* tetragonal SnSi<sub>7</sub> (I-42m, No. 121), keeping the GeSi<sub>7</sub> lattice: r2SCAN meta-GGA shear modulus (VRH average) 62.48 GPa, Young's modulus (Voigt–Reuss–Hill average) 158.1 GPa, elastic stiffness c11 174.0 GPa, elastic stiffness c12 81.77 GPa, elastic stiffness c13 81.46 GPa
* orthorhombic W<sub>2</sub>MoO<sub>9</sub> (Cmmm, No. 65), +1.6% (100) biaxial strain: DFT (PBE) atomic volume 15.8 Å^3/atom
* HfWMo2N4 (P2/m, monoclinic), (100) plane strained biaxially by +0.5%: DFT (PBE) atomic volume 10.6 Å^3/atom
* alpha-KHF2 (I4/mcm), +1.5% uniaxial strain along [110], other dimensions held: DFT-LDA calculated minimum direct band gap 6.845 eV
* hexagonal LaH<sub>2</sub>F (P6/mmm, No. 191), [11-20] axis strained uniaxially by +2%: DFT (PBEsol) ΔE vs. the undeformed cell 1.831 meV/atom, tension-positive uniaxial stress 1.915 GPa
* trigonal lanthanum lutetium oxide (P3m1, No. 156): GW (G0W0 from PBE) (remark: doubtful: the result may have an error that comes from the set-up or the analysis) calculated minimum direct band gap 5.452 eV; vs lab value: LaLuO3 (perovskite, Pnma): optical gap = 5.6 eV
* TiN (I4/mmm), at 10 GPa: DFT (PBEsol) lattice parameter along the a axis 2.940 angstrom, cell parameter along the c axis 4.168 angstrom, density 5.705 g/cm^3, mean NN distance 2.079 angstrom, mean bond length between the Ti site and its 6 nearest neighbours 2.080 angstrom; vs lab value: TiN (Fm-3m) at ambient pressure: density = 5.3 g/cm³ (listed as bulk density)
* simple cubic bismuth: PBE+SOC atomic volume 36.0 Å^3/atom; vs lab value: Bi (R-3m): volume = 34.99 Å³/atom (4 K, diffraction)